formula  space group  case  method  volume [Å³/atom]  experiment
KSeO2F  P21/m  -  r2SCAN meta-GGA  18.3  -
ordered CdS0.6Te0.4  #119  under uniaxial strain of -2.25% in the [001] direction  PET-OMAD-S+D3(BJ) (machine-learned potential)  27.2  -
zinc-blende MgSe  F-43m  -  r2SCAN meta-GGA  26.2  -
kesterite Cu2ZnGeS4  I-4  -  r2SCAN meta-GGA  18.5  -
Ag3Au2  #139  pressurized to 3 GPa  EAM (force field)  16.8  -
PtS  #84  (001) biaxial strain, ε = +0.75%  HSE06 hybrid DFT  17.2  unstrained PtS (P42/mmc): volume 18.36 Å³/atom (diffraction)
TiHf3CN3  #25  -  r2SCAN meta-GGA  11.3  -
B4P3Sb  Amm2  -0.75% uniaxial strain along [001]  GFN1-xTB (tight binding)  13.1  -
Ba2P  Fm-3m  -  r2SCAN meta-GGA  37.8  -
Ga2CuLaIn  #119  -  MACE-MPA-0 (machine-learned potential)  21.0  -
Pd2Rb4AsP3  #6  -  DFT (PBEsol)  28.5  -
InBAl3N5  #160  -  DFT (PBEsol)  10.5  -
GaAl2As3  I-4m2  +1% uniaxial strain along [001]  GFN1-xTB (tight binding)  22.5  -
Nb5As2P3  P-6m2  -  r2SCAN+SOC  16.6  -
ScInAlN3  P3m1  -2.25% uniaxial strain along [1-100]  r2SCAN meta-GGA  10.7  -
NiLaGe3  #107  -  PET-OMAD-S (machine-learned potential)  18.3  -
Ba4P2O  #64  -  DFT (PBEsol)  30.6  -
AgAu2Nb  #123  -  WC  17.2  -
Sc2C  #164  (0001) biaxial strain, ε = -1%  MS-PBEl  18.2  -
CsI2  #12  -  r2SCAN meta-GGA  55.7  -
Fr2NaGaF6  Fm-3m  -  r2SCAN meta-GGA  17.2  -
InCuNiHf  #216  (001) biaxial strain, ε = -2%  r2SCAN meta-GGA  15.3  -
In3AuAs2Te2  #115  pressurized to 8 GPa  PET-OMat-S (machine-learned potential)  28.1  -
Na2AsPS4  #1  under uniaxial strain of +2% in the [001] direction  optB86b-vdW  22.7  -
Y2La3Mg  #123  -  vdW-DF2  35.9  -
HfLa2MgO6  #12  -  r2SCAN+D3(BJ)-ATM  13.0  -
LiScAuIn  F-43m  -  PET-MAD-S 1.6 (machine-learned potential)  18.2  -
Cu2TaAg  #187  -  r2SCAN meta-GGA  15.0  -
PbSe2  #140  -  SevenNet-l3i5 (machine-learned potential)  27.9  -
Rh2O3(II)-type In2O3  -  (010) biaxial strain, ε = +3%  r2SCAN meta-GGA  12.8  unstrained In2O3 (R-3c): volume 12.61 Å³/atom (diffraction)
InAl5Sb6  R3  -  r2SCAN meta-GGA  30.4  -
Sc4La4SeS  #12  -  HISS+SOC  29.0  -